First-principles data

Compound	Space group	Case	measured	Method	Remark	Result
WO$_3$	Cmcm, #63	-	-	mBJ	doubtful	hole effective mass (harmonic mean over directions) 1.780 m_0
Cs2RbMn2F9	P63/mmc	-	-	PBE+U	-	a 6.303 Å; c-axis length 15.59 Å
BaPbTiSnO$_6$	P4$_2$/mmc, #131	-0.8% uniaxial strain along [001]	-	DFT-PBE	-	strain averaged over the two transverse directions 0.225 %
Al$_2$InGaO$_6$	P$\bar{6}$m2, #187	-	-	DFT-PBEsol	-	lowest optical phonon frequency at Γ (imaginary shown as negative) -207.8 cm^-1
BePb$_4$SSe$_4$	I4mm, #107	-	-	rev-vdW-DF2	-	calculated lowest direct bandgap 0.749 eV
Pb3SnTi2O9	P4/mmm	-	-	SevenNet-l3i5 (machine-learned potential)	-	lowest optical phonon frequency at Γ (imaginary shown as negative) -204.2 cm^-1
MgZnHf$_2$O$_6$	R3, #146	+0.5% biaxial strain in the (11-20) plane	-	DFT (r2SCAN)	-	relative change in the (11$\bar{2}$0) interplanar spacing -0.399 %
NbWSi$_4$	C2/m, #12	-1% biaxial strain in the (001) plane	-	DFT (r2SCAN)	-	a 8.525 Å; lattice constant b 3.208 Å; c-axis length 6.526 Å; density ρ 7.800 g cm⁻³; mean distance to the closest neighbouring atom 2.625 Å; shortest Si nearest-neighbour distance 2.618 Å
Hf2GeTiO8	P-4m2	-	-	PET-OMat-S (machine-learned potential)	-	volume per atom 11 A^3/atom
YNbN2S	P-6m2	-0.5% uniaxial strain along [0001]	-	DFT-PBE	-	strain energy E$_s$ 0.234 meV atom⁻¹; uniaxial stress (tension positive) -0.878 GPa
ordered Sc$_{0.5}$Ga$_{0.5}$N	R$\bar{3}$m, #166	-	-	DFT (LDA)	without LO-TO splitting	ω$_{max}$(Γ) 653 cm^-1
YPbPS	P4/mmm, #123	-	-	DFT-PBE	-	lowest optical phonon frequency at Γ (imaginary shown as negative) 60.65 cm^-1
ordered Ge$_{0.875}$Si$_{0.125}$	P3m1, #156	-2.25% uniaxial strain along [11-20]	-	DFT (r2SCAN)	-	lowest optical phonon frequency at Γ (imaginary shown as negative) 52.70 cm^-1
MnFe2Ni9	P-3m1	+1.5% biaxial strain in the (0001) plane	-	MEAM (force field)	-	strain energy E$_s$ 5.135 meV atom⁻¹; average in-plane stress (tensile positive) 4.693 GPa
GaS	I4/mcm, #140	-	GaS (P63/mmc): formation enthalpy -50 kcal/mol, or -1.08 eV/atom (298 K)	rSCAN	doubtful: it includes the strain energy of another functional's geometry	enthalpy of formation -0.5 eV/atom
SnWO5	I4mm	at 3 GPa	-	DFT (LDA)	-	volume per atom 18 A^3/atom
Ba2TiSnO6	P4/mmm	-	-	MACE-MPA-0 (machine-learned potential)	without LO-TO splitting	ω$_{max}$(Γ) 669 cm^-1
TaWS$_3$Se	P3m1, #156	-1% biaxial strain in the (0001) plane	-	PBE+D3(BJ)	-	volume per atom 18 A^3/atom
B2 MgSc	Pm-3m	-2% uniaxial strain along [110]	-	DFT (r2SCAN)	-	density ρ 2.491 g cm⁻³; mean distance to the closest neighbouring atom 3.094 Å; shortest Sc nearest-neighbour distance 3.094 Å; longest Sc bond length in the first coordination shell 3.121 Å; strain averaged over the two transverse directions 0.582 %
Ca2TiNbO6	P4/mmm	-	-	MACE-MPA-0 (machine-learned potential)	-	volume per atom 13 A^3/atom
ordered TiGa$_{0.5}$Al$_{0.5}$	P4/mmm, #123	+1.5% biaxial strain in the (001) plane	-	DFT-PBE	-	density of electronic states g(E) within roughly 0.2 eV on either side of the Fermi level 0.842 states/eV per atom; strain energy E$_s$ 3.498 meV atom⁻¹; average in-plane stress (tensile positive) 2.484 GPa
rhombohedral NdOF	R$\bar{3}$m, #166	-1.5% biaxial strain in the (0001) plane	unstrained NdOF (R-3m): volume 14.74 Å³/atom (diffraction)	DFT-PBEsol	-	volume per atom 14 A^3/atom
ZrRuSi$_2$	Pmc2$_1$, #26	-	-	PET-MAD-S 1.6 (machine-learned potential)	-	volume per atom 16 A^3/atom
α-V2O5	Pmmn	-2.4% biaxial strain in the (001) plane	unstrained V2O5 (layered bulk V2O5, Pmmn): optical gap 2.35 eV (optical measurement from earlier literature)	LDA+U	-	calculated band gap 2.2 eV